Calculated properties

orthorhombic iodine monochloride (#63) was studied in optB88-vdW (remark: doubtful: it relaxed to a cell whose proportions differ from the given one's by over 8%), where its atomic volume equals 34.9 Å^3/atom. Experimentally, ICl (P21/c) has a volume of 35.72 Å³/atom (diffraction).

tetragonal Ni₄Zn₃Al (#139) (keeping the Pt₄Zn₃Al lattice) was studied in r2SCAN, where its density of states N(E) averaged over approximately EF ± 0.2 eV equals 0.424 states/eV per atom.

MgZn2CdTe4 (Pm) was studied in r2SCAN, where its E_form equals -0.68 eV per atom.

monoclinic La₃Tl₂Al (#12) was studied in HSE03, where its atomic volume equals 30.3 Å^3/atom.

Within r2SCAN, trigonal Ga₂B₄As₃Sb₃ (#156) is found to have a lowest zone-center optical phonon frequency (negative if imaginary) of 50.58 1/cm.

Within RPA@r2SCAN, monoclinic lithium azide (#12) is found to have an E_form of 0.00 eV per atom. When LiN3 (C2/m) is measured, the formation enthalpy is 0.028 eV/atom (298 K).

Within vdW-DF3-opt2, trigonal AlPbTe₃ (#162) is found to have an E_form of -0.13 eV per atom.

Within r2SCAN, hexagonal Ti₄GaPb (#187) (remark: without LO-TO splitting) is found to have a maximum zone-center phonon frequency (no LO-TO splitting) of 300 1/cm.

rhombohedral Ti₃MoC₃N (#160) was studied in PBEsol (remark: without LO-TO splitting), where its maximum zone-center phonon frequency (no LO-TO splitting) equals 710 1/cm.

AlB2-type scandium diboride was studied in PBEsol, where its atomic volume equals 9.9 Å^3/atom. In experiments on ScB2 (P6/mmm), the volume is 10.08 Å³/atom (diffraction).

Within rVV10, hexagonal Ta₃ZrC₄ (#187) is found to have a density of states N(E) averaged over approximately EF ± 0.2 eV of 0.444 states/eV per atom.

Within HSE12s, monoclinic Ba₃SrZn₂P₂Sb₂ (#6) is found to have a computed minimum vertical band gap of 1.077 eV and a hole effective mass mh* harmonically averaged over directions of 0.223 m0.